Calculated properties

Crystal & Symmetry & System & Method & Remark & Result & lab value \\
\hline
copper aluminum diselenide (CuAlSe$_{2}$) & P4$_{2}$/m & - & PET-MAD-S 1.6 (machine-learned potential) & - & mean atomic volume 26.0 Å^3/atom & CuAlSe2 (I-42d): volume = 21.54 Å³/atom (diffraction) \\
SrCa$_{2}$Al & P4/mmm & (110) face, 5.3 Å thick film & PBEsol & - & E$_{vac}$ − E$_{F}$ 2.81 eV & - \\
Mn$_{2}$FeCo & I$\bar{4}$m2 & - & HSE06 & - & total magnetic moment per atom 2.93 μB per atom & - \\
Pb2SnSeTe2 & P3m1 & (11-20) surface, 6.7 Å film & HSE06 & - & calculated lowest direct bandgap 1.240 eV & - \\
TiMo2GaC2 & P63/mmc & - & r2SCAN & - & unit cell dimension a 2.996 Å; c lattice constant 18.56 Å & - \\
Hf$_{3}$Zr$_{5}$C$_{2}$N$_{2}$ & C2 & - & vdW-DF-cx & - & D(E) averaged from about 0.4 eV below to about 0.4 eV above E$_{F}$ 0.551 states/eV per atom & - \\
BeCd$_{2}$SeTe$_{2}$ & Imm2 & (010) face, 8.5 Å thick film & r2SCAN+D3(BJ) & - & IP 5.25 eV & - \\
Np$_{4}$SO$_{3}$ & Pm$\bar{3}$m & - & PBEsol+U & doubtful & D(E) averaged from about 0.4 eV below to about 0.4 eV above E$_{F}$ 0.527 states/eV per atom; spin polarisation near the Fermi level 30.55 % & - \\